{"formula": "SnSi2CGe2", "sg": "P1", "case": "Al substituting for Sn (next to 2 C and 2 Ge), 1 in 6", "xc": "r²SCAN", "unit-cell edge length a [Å]": 3.703, "b-axis lattice constant [Å]": 7.530, "c-axis length [Å]": 8.536, "mean distance between the dopant and its 4 nearest neighbours [Å]": 2.324, "relative change in mean atomic volume [%]": -1.730}
{"formula": "rhombohedral TiNb3Li4", "sg": "R-3m, No. 166", "case": "lithium-site copper (site 1 of 2), under -1% of biaxial strain in the (111) plane, 1 in 16", "xc": "r²SCAN", "substitutional energy [eV]": -1.13}
{"formula": "RuCoSi4", "sg": "C2/m", "case": "(110) surface, 10.7 Å film", "xc": "GGA-PBEsol", "workfunction [eV]": 4.82}
{"formula": "pyrite-type palladium diselenide", "case": "neutral selenium on the palladium site, 24-atom cell", "xc": "GGA-PBE", "DOS within ~0.4 eV of E_F [states/eV per atom]": 0.548}
{"formula": "monoclinic ordered Si0.25Ge0.75O2", "sg": "C2, No. 5", "case": "neutral germanium self-interstitial, 24-atom cell, from the pure elements", "xc": "PBE+D3(BJ)", "energy of formation [eV]": 1.62}
{"formula": "monoclinic InScAl2O6", "sg": "P21/c, No. 14", "case": "(001) facet, 7.7 Å film", "xc": "PBEsol0", "E_vac − E_VBM [eV]": 7.46}
{"formula": "orthorhombic Hf8C5N", "sg": "C222, No. 21", "xc": "GGA-PBE", "mean nearest-neighbour (NN) distance of carbon for a coordination number of 6 [Å]": 2.297}
{"formula": "InCr3O4Cl4", "sg": "Pmm2", "xc": "rVV10", "total magnetic moment per atom [Bohr magnetons per atom]": 0.75}
{"formula": "gold", "case": "slab model of the (111) surface, about 7 Å thick, with Fe for the outermost Au", "xc": "MS2", "workfunction [eV]": 4.49}
{"formula": "rutile titanium dioxide", "sg": "P42/mnm, No. 136", "case": "(100) facet, 9.2 Å film", "experimental value": "TiO2 (P42/mnm): ionisation energy = 7.36 eV (single crystal, (001) face, photoelectron spectroscopy)", "xc": "r²SCAN", "E_vac − E_VBM [eV]": 8.01}
{"formula": "hexagonal AgMg3", "sg": "P63/mmc, No. 194", "case": "(0001) facet, 7.3 Å film", "xc": "LDA (VWN)", "remark": "doubtful", "DOS within ~0.2 eV of E_F [states/eV per atom]": 0.419}
{"formula": "tetragonal In3As2Sb", "sg": "I-4m2, No. 119", "case": "(100) facet, 8.8 Å film", "xc": "SCAN", "remark": "doubtful: it includes the strain energy of another functional's geometry", "surface formation energy [J/m2]": 0.50}
{"formula": "trigonal GaB2As3", "sg": "P3m1, No. 156", "xc": "DFT-LDA", "DOS within ~0.4 eV of E_F [states/eV per atom]": 0.101}
{"formula": "tetragonal InAl2As3", "sg": "I-4m2, No. 119", "case": "(100) facet, 4.1 Å film", "xc": "GGA-PBEsol", "E_vac − E_VBM [eV]": 5.34}
{"formula": "hexagonal FeNi", "sg": "P-6m2, No. 187", "case": "(11-20) facet, 8.8 Å film", "xc": "GGA-PBE", "DOS within ~0.2 eV of E_F [states/eV per atom]": 1.006, "spin polarisation of the electronic states near the Fermi level [%]": -62.29, "largest single-site spin moment (m_max) [μ_B]": 2.982}
{"formula": "scheelite-type zirconium silicate", "case": "neutral silicon on the zirconium site, 24-atom cell", "experimental value": "undoped ZrSiO4 (body-centred tetragonal, I41/amd): band gap = 6.5 eV (approximate experimental value)", "xc": "HSE", "calculated widest gap in the density of states around E_F [eV]": 4.918, "calculated energy gap between occupied and unoccupied states [eV]": 4.918}
{"formula": "BeZrB", "case": "slab model of the (11-20) surface, about 8 Å thick (on the ordered crystal's own axes), with Mg for the outermost Be", "xc": "DFT-LDA", "workfunction [eV]": 3.95}
{"formula": "tetragonal ZrCuSi2", "sg": "P4/nmm, No. 129", "case": "neutral boron at an interstitial site, under -1% of biaxial strain in the (001) plane (on the ordered crystal's own axes), 32-atom cell, from the pure elements", "xc": "r²SCAN", "energy of formation [eV]": 0.57}
{"formula": "hexagonal Ti3Co3Si2Ge", "sg": "P-6, No. 174", "xc": "MACE-MPA-0 (machine-learned potential)", "ΔE_f [eV atom⁻¹]": -0.73}
{"formula": "hexagonal HfReS2Se2", "sg": "P-6m2, No. 187", "case": "sulfur-site bromine, 1 in 8", "xc": "DFT-LDA", "remark": "doubtful: it includes the strain energy of another functional's geometry", "substitutional energy [eV]": 1.07}
{"formula": "monoclinic WRu3O8", "sg": "P2/m, No. 10", "case": "neutral carbon at an interstitial site, 24-atom cell", "xc": "AM05", "DOS within ~0.4 eV of E_F [states/eV per atom]": 0.487}
{"formula": "hexagonal tantalum diselenide", "sg": "P63/mmc, No. 194", "case": "free-standing 2D crystal, 4 layers", "xc": "optB88-vdW", "DOS within ~0.2 eV of E_F [states/eV per atom]": 0.817}
{"formula": "2H-silicon carbide", "experimental value": "band gap = 3.2 eV (2H)", "xc": "HSEsol", "calculated bandgap energy [eV]": 3.09}
{"formula": "monoclinic ordered Ga0.5Al0.5P0.625As0.375", "sg": "Cm, No. 8", "xc": "r2SCAN0", "calculated widest gap in the density of states around E_F [eV]": 2.804, "calculated energy gap between occupied and unoccupied states [eV]": 2.804}